Simulation summary

[MACE-MPA-0 (machine-learned potential)] CdPb₃ in Pm3̄m, No. 221: atomic volume = 29.7 Å3/atom
[PBEsol] ScNi in Pm-3m, at 8 GPa: atomic volume = 14.4 Å3/atom [experimental value: ScNi (Pm-3m) at ambient pressure: volume = 15.94 Å³/atom (diffraction)]
[PBEsol] As₂GeMg in R3̄m, No. 166: atomic volume = 19.8 Å3/atom
[RPBE] CSVW in R3m, No. 160: atomic volume = 12.6 Å3/atom
[PBEsol] Ag₂Mo in Immm, No. 71: atomic volume = 16.1 Å3/atom
[PBEsol] ordered TlBiTe₁.₅Se₀.₅ in Cm, No. 8: atomic volume = 32.4 Å3/atom
[r²SCAN+rVV10] AsB₂N in P4̄m2, No. 115, +1% (001) biaxial strain: atomic volume = 9.7 Å3/atom
[PET-MAD-S 1.6 (machine-learned potential)] ordered Ga₀.₅Al₀.₅P in P4̄m2, No. 115: atomic volume = 20.4 Å3/atom
[LDA] cubic CdS in F4̄3m, No. 216, -1.5% (111) biaxial strain: atomic volume = 23.6 Å3/atom [experimental value: unstrained CdS (F-43m): volume = 24.81 Å³/atom (diffraction)]
[PET-OMat-S+D3(BJ) (machine-learned potential)] hexagonal La₂O₂S, at 4 gigapascals: atomic volume = 18.7 Å3/atom [experimental value: La2O2S (P-3m1) at ambient pressure: volume = 19.70 Å³/atom (diffraction)]
[LAK] Ti in P6/mmm, No. 191, at 6 gigapascals: atomic volume = 17.0 Å3/atom [experimental value: Ti (P63/mmc) at ambient pressure: volume = 17.66 Å³/atom (diffraction)]
[PBE] marcasite-type OsSb₂: atomic volume = 22.1 Å3/atom [experimental value: volume = 21.26 Å³/atom (diffraction)]